[DFT-r2SCAN] La3Zn4Sn2 in C2/m: bulk modulus B0 = 62 GPa
[DFT-r2SCAN] Hf5Fe4Pt in P4/mmm: bulk modulus B0 = 160 GPa
[DFT-r2SCAN] V₄InGeN₂ in P-6m2, #187: bulk modulus B0 = 134 GPa
[DFT-r2SCAN] BaTe₃O₇ in P2₁/c, #14: bulk modulus B0 = 38 GPa
[DFT-r2SCAN] monoclinic HfO₂ in P2₁/c, #14: bulk modulus B0 = 207 GPa [expt.: bulk modulus 195 GPa (X-ray diffraction under pressure)]
[DFT-r2SCAN] Y2Mg17 in R-3m: bulk modulus B0 = 41 GPa
[DFT-r2SCAN] La₂Cu₄Ga₃Al in P-4m2, #115: bulk modulus B0 = 93 GPa
[DFT-r2SCAN] SrAl2O4 in P6122: bulk modulus B0 = 96 GPa
[DFT-r2SCAN] Ti5TaN6 in C2/m: bulk modulus B0 = 303 GPa
[DFT-r2SCAN] Ho2NiSn6 in Cmmm: bulk modulus B0 = 71 GPa
[DFT-r2SCAN] Ti₃Ir₂Ga in P4/mmm, #123: bulk modulus B0 = 170 GPa
[DFT-r2SCAN] Pd6SbTe2 in I4mm: bulk modulus B0 = 101 GPa
[DFT-r2SCAN] WMo₂ in Fmmm, #69: bulk modulus B0 = 288 GPa
[DFT-r2SCAN] Ca₂CuO₂F₂ in I4/mmm, #139: bulk modulus B0 = 116 GPa
[DFT-r2SCAN] Ba2Pt6ZnB in R-3m: bulk modulus B0 = 88 GPa
[DFT-r2SCAN] Mg₂AuGa in P4/mmm, #123: bulk modulus B0 = 70 GPa
[DFT-r2SCAN] Zr4MoIr3 in I4/mmm: bulk modulus B0 = 197 GPa
[DFT-r2SCAN] Sc₆Sn₂C in Fm-3m, #225: bulk modulus B0 = 82 GPa
[DFT-r2SCAN] HfTiSi₄ in Amm2, #38: bulk modulus B0 = 135 GPa
[r²SCAN+U] NiTa2O6 in Pbcn: bulk modulus B0 = 172 GPa
[DFT-r2SCAN] ThMn12-type ZrFe12 in I4/mmm: bulk modulus B0 = 159 GPa
[r²SCAN+rVV10] CaLaBi₆ in P4/mmm, #123: bulk modulus B0 = 55 GPa
[DFT-r2SCAN] Sc₃IrGa₃Sn₂ in P-62m, #189: bulk modulus B0 = 91 GPa
[DFT-r2SCAN] CaSnF₆ in P312, #149: bulk modulus B0 = 33 GPa
[r²SCAN+rVV10] C₂₀H₁₆Cl₂N₄O₈Pt in P-1, #2: bulk modulus B0 = 18 GPa
[DFT-r2SCAN] BaSrMg₁₀ in Pmmm, #47: bulk modulus B0 = 30 GPa
[r²SCAN+U] double perovskite Ca₂FeMoO₆: bulk modulus B0 = 149 GPa
[DFT-r2SCAN] Ca₂NiIr₄Ge₃ in P-4m2, #115: bulk modulus B0 = 156 GPa
[DFT-r2SCAN] KAu4In2 in I4/mcm: bulk modulus B0 = 72 GPa
[r²SCAN+U] AgNiInF₆ in P-31c, #163: bulk modulus B0 = 52 GPa
[r²SCAN+rVV10] Ca₂Sn₃Bi₃ in P-62m, #189: bulk modulus B0 = 40 GPa
[DFT-r2SCAN] HfPtCuZn in F-43m: bulk modulus B0 = 168 GPa